Simulation summary

1. ε-Ag3Sn, +2% biaxial strain parallel to (100): PET-OMat-S (machine-learned potential) volume 19.8 Å³ per atom; vs lab value: unstrained Ag3Sn (Pmmn): volume 18.49 Å³/atom (diffraction)